DFT (PBE) run on PtPb₄ [Ccce, orthorhombic] finished: V/N = 29 Å3/atom; vs experimental value: PtPb4 (P4/nbm): volume = 26.55 Å³/atom (diffraction)
DFT (PBE) run on Pb₃HfSn₂O₉ [P4/mmm, tetragonal], at 2.5 GPa finished: V/N = 14 Å3/atom
RPBE run on ordered PtGe₀.₂₅Si₀.₇₅ [Pm, monoclinic] finished: V/N = 16 Å3/atom
PET-OMAD-S (machine-learned potential) run on Cd₂Bi [P6₃/mmc, hexagonal] finished: V/N = 25 Å3/atom